Simulation summary

- TaSi3C4 (R3m): LAK (remark: doubtful: it includes the strain energy of another functional's geometry) ΔHf -0.10 eV/atom
- ordered PbS0.6Se0.4 (R-3m, rhombohedral): PET-MAD-S 1.6 (machine-learned potential) (remark: without LO-TO splitting) highest Γ-point phonon frequency 241 cm⁻¹
- BiAgBaSr (F-43m, cubic): vdW-DF3-opt1 atomic volume 33.3 Å3/atom
- RbCs2Br3 (P-3m1, trigonal): DFT-PBEsol (remark: doubtful) direction-averaged hole mass mh (harmonic mean) 1.377 m_0
- V2Ni3 (I4/mmm): PET-OMat-S (machine-learned potential) elastic stiffness c44 121.8 GPa, polycrystalline Poisson's ratio ν (Hill average) 0.320, polycrystalline P-wave velocity 6.140 km s⁻¹, transverse sound velocity vt of the polycrystalline aggregate 3.158 km s⁻¹, θD from elastic constants 464.9 K
- ordered In0.5Al0.5BN2 (Pm, monoclinic): DFT (r2SCAN) atomic volume 9.1 Å3/atom
- Ni2Si (P4/nmm): DFT (r2SCAN) atomic volume 11.2 Å3/atom [experiment: Ni2Si (P63/mmc): volume 10.51 Å³/atom (diffraction)]
- Zn6S5Se (R3m, rhombohedral): DFT (r2SCAN) atomic volume 20.1 Å3/atom
- ordered Mg0.5Zn0.25Cd0.25Te (Pm, monoclinic): DFT (r2SCAN) cell parameter a 7.419 Å, lattice parameter b 4.511 Å, lattice parameter c 7.844 Å, crystal density 4.660 g/cm3, average nearest-neighbour interatomic distance 2.731 Å, lattice parameter β (conventional cell) 90.08 degrees
- Hf2N2S (P-3m1), +0.75% uniaxial strain along [0001]: PBEsol on HSE06 bands+SOC electron mobility averaged over all directions at room temperature 147.6 cm²/Vs, μn (∥ stress, 300 K) 98.55 cm²/Vs, electron mobility μe at room temperature averaged over directions normal to the stress axis 172.2 cm²/Vs, one-third of the trace of the hole mobility tensor at room temperature 156.8 cm²/Vs, μh along the stress axis at room temperature 200.5 cm²/Vs, average hole mobility perpendicular to the stress at room temperature 135.0 cm²/Vs
- cubic double perovskite MoMgSr2O6: hybrid DFT (HSE06) theoretical bandgap energy 3.40 eV [experiment: MoMgSr2O6 (I4/m): band gap 2.7 eV (powder, diffuse reflectance)]
- delta′-NbN (P6_3/mmc, hexagonal): PET-OMAD-S (machine-learned potential) elastic stiffness c44 187.5 GPa, polycrystalline Poisson's ratio ν (Hill average) 0.256, polycrystalline P-wave velocity 7.846 km s⁻¹, transverse sound velocity vt of the polycrystalline aggregate 4.495 km s⁻¹, θD from elastic constants 680.0 K [experiment: NbN (hexagonal epsilon-NbN, P63/mmc): Poisson's ratio 0.272 (ceramic, 300 K, ultrasonic interferometry), longitudinal speed of sound 8.77 km/s (ceramic, 300 K, ultrasonic interferometry), transverse speed of sound 4.91 km/s (ceramic, 300 K, ultrasonic interferometry); NbN (phase not stated): Debye temperature 309 K]
- MgCd2S2Te (P3m1), at 3 GPa: GW (G0W0@PBE) theoretical bandgap energy 0.80 eV
- CaZnSn (P63/mmc): DFT-PBEsol atomic volume 23.7 Å3/atom [experiment: CaZnSn (P63mc): volume 23.86 Å³/atom (diffraction)]
- Y2H2SeS3 (Pm, monoclinic), uniaxial [010] strain of -1.5%: r2SCAN+D3(BJ) theoretical bandgap energy 2.24 eV
- ScRbSe2 (R-3m, rhombohedral): PET-OMAD-S (machine-learned potential) bulk modulus K 42 GPa
- Lu2SrS4 (Fd-3m, cubic): SOGGA theoretical bandgap energy 2.40 eV
- NbGaBa2O6 (Fm-3m, cubic): PET-OMAD-S (machine-learned potential) shear modulus (VRH average) 83.08 GPa, aggregate Young's modulus Y (VRH) 212.1 GPa, elastic stiffness c11 238.7 GPa, elastic stiffness c12 118.0 GPa, elastic stiffness c44 102.9 GPa, polycrystalline Poisson's ratio ν (Hill average) 0.277
- Nb4B2SnAs (P-6m2, hexagonal): DFT-PBEsol atomic volume 15.3 Å3/atom
- PbPdF6 (R-3, rhombohedral), +2% biaxial strain parallel to (0001), zero out-of-plane strain: PET-MAD-S 1.6+D3(BJ) (machine-learned potential) minimum optical phonon frequency ω_min at the Γ point (imaginary modes negative) 84.62 cm⁻¹
- GaAl4As5 (I-4m2): hybrid DFT (HSE06) theoretical smallest direct gap 2.151 eV
- ordered PbSnSeTe0.5S0.5 (Cm, monoclinic), uniaxial [010] strain of +0.8%: DFT (r2SCAN) energy relative to the unstrained structure 0.313 meV per atom, axial stress under uniaxial loading (tensile positive) 0.422 GPa
- Hg5CdS4Te2 (P3m1, trigonal), uniaxial [11-20] strain of +3%: DFT (r2SCAN) (remark: without LO-TO splitting) highest Γ-point phonon frequency 272 cm⁻¹
- LaScPS (R3m): PET-OMAD-S (machine-learned potential) elastic stiffness c44 68.96 GPa, polycrystalline Poisson's ratio ν (Hill average) 0.284, polycrystalline P-wave velocity 5.598 km s⁻¹, transverse sound velocity vt of the polycrystalline aggregate 3.073 km s⁻¹, θD from elastic constants 367.1 K
- CaPdO3 (P63mc), on the lattice of BaPdO3: hybrid DFT (HSE06) theoretical bandgap energy 3.41 eV
- KBiO2 (C2/c): DFT (r2SCAN) (remark: without LO-TO splitting) highest Γ-point phonon frequency 538 cm⁻¹
- L12 Mn3Ge (Pm-3m, cubic), uniaxial [001] strain of -1.2%: LAK electronic density of states near the Fermi level (within about 0.2 eV) 0.985 states/eV per atom, mean magnitude of the group velocity on the Fermi surface 3.680 10⁵ m/s, spin polarization P close to the Fermi level -62.85 %, maximum local spin moment 3.917 μ_B [experiment: unstrained Mn3Ge (Pm-3m): ordered moment 0.87 μB (powder, for Mn, saturation magnetisation per Mn)]
- HfPbGe2O8 (C2/m): PET-OMAD-S (machine-learned potential) minimum optical phonon frequency ω_min at the Γ point (imaginary modes negative) 70.25 cm⁻¹, orientation-averaged phonon thermal conductivity at room temperature 10.80 W/(m K), isotopically pure lattice thermal conductivity κ_pure at room temperature, averaged over x, y and z 10.87 W/(m K)
- Sc4Sb3Se (Cmmm, orthorhombic): DFT (r2SCAN) cell parameter a 8.195 Å, lattice parameter b 11.56 Å, lattice parameter c 4.086 Å, crystal density 5.352 g/cm3, average nearest-neighbour interatomic distance 2.873 Å
- Zn2Ni2NbTi (P-3m1, trigonal): SevenNet-0 (machine-learned potential) (remark: without LO-TO splitting) highest Γ-point phonon frequency 230 cm⁻¹
- BaCaPd2Al4 (Amm2): rVV10 electronic density of states near the Fermi level (within about 0.2 eV) 0.414 states/eV per atom
- Zn2AgI5 (P1, triclinic), at 3 GPa: mTASK theoretical smallest direct gap 3.645 eV